Simulation summary

Task: estimate the DFT-r2SCAN result for Pd (at 2 GPa).
Answer: DOS within ~0.2 eV of E_F 2.038 states/eV per atom, average Fermi velocity 2.920 10⁵ m/s, ħω_p (directional average) 7.360 eV and direction-averaged resistivity scaling figure of merit (ρ_0λ) 4.445 10⁻¹⁶ Ω m²
Measurements on Pd (Fm-3m) at ambient pressure find a plasma energy of 5.67 eV (from infrared Drude fit, optical).

Q: What does DFT-r2SCAN give for ZrC2 [P6/mmm]?
A: The DOS within ~0.2 eV of E_F is 0.293 states/eV per atom, the average Fermi velocity is 8.628 10⁵ m/s, the ħω_p (directional average) is 8.182 eV, the ω_p (basal plane) is 8.816 eV, the direction-averaged resistivity scaling figure of merit (ρ_0λ) is 7.241 10⁻¹⁶ Ω m² and the ρλ perpendicular to the c-axis is 6.421 10⁻¹⁶ Ω m².

Q: What does DFT-r2SCAN give for TiAl3-type Pd3In?
A: The DOS within ~0.2 eV of E_F is 0.362 states/eV per atom, the average Fermi velocity is 7.236 10⁵ m/s, the ħω_p (directional average) is 5.889 eV, the ω_p (basal plane) is 5.588 eV, the unscreened plasma frequency along c is 6.449 eV and the direction-averaged resistivity scaling figure of merit (ρ_0λ) is 11.44 10⁻¹⁶ Ω m².

Q: What does optB88-vdW give for Zr2VCN2 [P3m1] (on the lattice of Ti2VCN2)?
A: The DOS within ~0.2 eV of E_F is 0.325 states/eV per atom.

Task: estimate the DFT-r2SCAN result for CaNi2Si2 [I4/mmm].
Answer: DOS within ~0.2 eV of E_F 0.556 states/eV per atom, ħω_p (directional average) 5.508 eV, ω_p (basal plane) 5.532 eV, unscreened plasma frequency along c 5.460 eV, direction-averaged resistivity scaling figure of merit (ρ_0λ) 9.471 10⁻¹⁶ Ω m² and ρλ perpendicular to the c-axis 8.760 10⁻¹⁶ Ω m²

Q: What does PBEsol+SOC give for rutile-type IrO2?
A: The DOS within ~0.2 eV of E_F is 0.453 states/eV per atom.

Q: What does DFT-PBEsol give for L12 In3Y (at 2 GPa)?
A: The DOS within ~0.2 eV of E_F is 0.442 states/eV per atom, the ħω_p (directional average) is 6.480 eV and the direction-averaged resistivity scaling figure of merit (ρ_0λ) is 10.79 10⁻¹⁶ Ω m².

Task: estimate the DFT (LDA) result for Pd2ZrSi2 [I4/mmm] (on the lattice of Fe2ZrSi2).
Answer: DOS within ~0.2 eV of E_F 0.426 states/eV per atom

Q: What does WC give for body-centered cubic Li?
A: The DOS within ~0.2 eV of E_F is 0.477 states/eV per atom, the average Fermi velocity is 8.428 10⁵ m/s, the ħω_p (directional average) is 6.730 eV and the direction-averaged resistivity scaling figure of merit (ρ_0λ) is 9.430 10⁻¹⁶ Ω m².
When Li (Im-3m) is measured, the plasma energy is 6.4 eV (Drude fit to optical data).

Q: What does SCAN give for B2 CdSc [Pm-3m]?
A: The DOS within ~0.2 eV of E_F is 0.721 states/eV per atom and the average Fermi velocity is 4.691 10⁵ m/s.

Q: What does DFT-r2SCAN give for WGeTa [I4mm]?
A: The DOS within ~0.2 eV of E_F is 0.657 states/eV per atom, the average Fermi velocity is 5.263 10⁵ m/s, the shear modulus (VRH average) is 83.49 GPa, the aggregate Young's modulus Y (VRH) is 222.3 GPa, the elastic stiffness coefficient c11 is 305.7 GPa and the elastic stiffness coefficient c12 is 166.5 GPa.

Q: What does DFT-r2SCAN give for W2TaTi [P4mm]?
A: The DOS within ~0.2 eV of E_F is 1.106 states/eV per atom, the average Fermi velocity is 4.267 10⁵ m/s, the shear modulus (VRH average) is 69.17 GPa, the aggregate Young's modulus Y (VRH) is 187.2 GPa, the elastic stiffness coefficient c11 is 333.5 GPa and the elastic stiffness coefficient c12 is 172.4 GPa.